Simulation summary

DFT-PBEsol predicts that PdTi2 (P4/nmm, no. 129) (remark: doubtful) has a free-carrier plasma energy in the c direction of 2.316 eV. DFT-r2SCAN predicts that AlGaSrTe2S2 (Pnc2, no. 30) (remark: doubtful) has a harmonic average of the effective mass of holes over crystal directions of 1.034 m₀. DFT (LDA) predicts that Sc2SeTe2 (R-3m) (+2.25% shear strain between [1-100] and [11-20]) has a minimum optical phonon frequency ω_min at the Γ point (imaginary modes negative) of 58.56 cm-1. PET-MAD-S 1.6 (machine-learned potential) predicts that TaAu3S3Te (R3m, no. 160) has a C44 of 25.43 GPa, a Poisson's ratio (Voigt–Reuss–Hill average) of 0.282, a longitudinal sound speed in the polycrystalline material of 2.897 km s⁻¹, a polycrystalline shear wave velocity of 1.596 km s⁻¹ and a Debye temperature derived from elastic moduli of 177.9 K. DFT-PBEsol predicts that MnVTa (Imma, no. 74) has a minimum optical phonon frequency ω_min at the Γ point (imaginary modes negative) of 144.4 cm-1. DFT-r2SCAN predicts that AgZnGaSe3 (Cm) has an Ag-site bond length averaged over the 4 nearest neighbours of 2.641 Å. DFT-r2SCAN gives AgYSr2Se4 (P2/m, no. 10) (at a pressure of 4 GPa) a distance from Y to its farthest first-shell neighbor of 2.861 Å and a ΔV/V_0 of -6.277 %. DFT-PBEsol gives ThCa2S4 (Cmmm, no. 65) (uniaxial [001] strain of -4.5%) an atomic volume of 26.0 Å3/atom. PET-OMat-S (machine-learned potential) gives SnZnZr6 (Pm-3, no. 200) an atomic volume of 21.6 Å3/atom. DFT-r2SCAN predicts that RbO2Cl (Cmcm) (-0.5% biaxial strain in the (001) plane) has an a-axis length of 6.318 Å, a b-axis lattice constant of 6.429 Å, a lattice constant c of 7.843 Å, a density of 3.188 g cm⁻³, a nearest-neighbor distance averaged over all atoms of 1.916 Å and a shortest O–neighbor distance in the first coordination shell of 1.573 Å. PBEsol on HSE06 bands + spin-orbit coupling gives Sc2InAlN4 (Cm) a directionally averaged electron mobility at 300 K of 199.6 cm2/V·s and an isotropically averaged hole mobility (T = 300 K) of 94.38 cm2/V·s. DFT-PBEsol predicts that NiCdGa (Amm2) has a bulk modulus of 103 GPa. rVV10 predicts that Mg3BN3 (magnesium boron nitride) (P4/mmm, no. 123) has an atomic volume of 10.9 Å3/atom. As measured, Mg3BN3 (P63/mmc) has a volume of 12.46 Å³/atom (diffraction). DFT (LDA) predicts that MgTiSe3 (R-3) (on the lattice of MgSiSe3) has a calculated E_g (direct) of 0.580 eV. DFT-r2SCAN gives B3As2Sb (I-4m2, no. 119) (+2% biaxial strain in (001), no Poisson relaxation) a nearest-neighbor distance averaged over all atoms of 2.151 Å, a shortest As–neighbor distance in the first coordination shell of 2.130 Å and a distance from As to its farthest first-shell neighbor of 2.137 Å. DFT-HSE06 gives ZrSe2 (P21/m) an atomic volume of 23.3 Å3/atom. AM05 predicts that InHgAt4 (I-4, no. 82) (remark: doubtful: it includes the strain energy of another functional's geometry) has an enthalpy of formation of -0.43 eV atom⁻¹. rVV10 predicts that Ge3Sc2Se2Te4 (R3m, no. 160) has an enthalpy of formation of -0.61 eV atom⁻¹. DFT-r2SCAN gives AlIn3N4 (R3m, no. 160) (remark: without LO-TO splitting) a highest optical phonon frequency at Γ of 759 cm-1. mBEEF gives Pb4SbBiO (I4mm) an atomic volume of 28.8 Å3/atom. DFT-HSE06 predicts that Ca2Au (Cmce) (+1% uniaxial strain along [100]) has an atomic volume of 34.6 Å3/atom. DFT-r2SCAN predicts that AlInMgTe4 (I-4, no. 82) has a conduction-band effective mass of 0.44 m₀. DFT-r2SCAN predicts that Ga4SiO8 (C2/m, no. 12) ((001) in-plane biaxial strain of +3%) has a distance from Si to its farthest first-shell neighbor of 1.912 Å and a (001) out-of-plane strain of -1.947 %. SevenNet-0 (machine-learned potential) gives Ag2AcBSeS3 (P1, no. 1) an atomic volume of 21.0 Å3/atom.